DFT results

Formula; Space group; Functional; V/N [A^3/atom]; observed
Pd3CuSn4; P-3m1; MACE-MPA-0 (machine-learned potential); 20.5; -
AlBN2; P-4m2; PBE+D3(BJ); 8.1; -
MnBiSbTe4; R3m; PBE+D3(BJ); 29.8; -
Au5CuSn6; P-3m1; MACE-MPA-0 (machine-learned potential); 23.1; -
ordered Cs0.5Rb0.5Ti2CP; I4mm; PET-OMat-S (machine-learned potential); 24.4; -
rock-salt ZrN; Fm-3m; PBE; 12.2; volume = 11.99 Å³/atom (diffraction)
TaW5; P2/m; LDA; 15.7; -
MnP-type NiGe; -; PBEsol; 13.1; volume = 13.40 Å³/atom (diffraction)